crystal; symmetry; method; formation energy from the elements [eV per atom]; experimental value
CrO; P42/mmc; r2SCAN; -1.95; -
Co2GaGe2; P-3m1, trigonal; PBEsol; -0.28; -
Tl2F5; C2/c, monoclinic; r2SCAN; -1.96; -
Cs2AgNbTe4; Fddd; r²SCAN+rVV10; -0.82; -
La6Pd13Zn4; Im-3m, cubic; r2SCAN; -0.83; -
Na2ZnSiS4; I-4, tetragonal; r2SCAN; -1.13; -
Ra2Ge; Fm-3m; r2SCAN; -0.45; -
Sc8Ti9RhB36; R-3m; r2SCAN; -0.96; -
LaCrAsO; P4/nmm, tetragonal; r2SCAN; -2.03; -
Ba4Sb3; I-43d, cubic; r²SCAN+rVV10; -1.28; -
Ba2DyBiO6; Fm-3m, cubic; r2SCAN; -2.68; -
Ag2MgSnTe4; I-4, tetragonal; r²SCAN+rVV10; -0.35; -
strontium cerate (SrCeO3); R-3, rhombohedral; r2SCAN; -3.40; SrCeO3 (Pnma): formation enthalpy -1687 kJ/mol, or -3.497 eV/atom (298.15 K, solution calorimetry in HCl + KI)
Mg3Rh4As; Im-3m; r2SCAN; -0.59; -
alpha-titanium nitride iodide; Pmmn, orthorhombic; r²SCAN+rVV10; -1.39; -
CuIn2Ga2Sb2PTe2; I-4m2, tetragonal; r²SCAN+rVV10; -0.25; -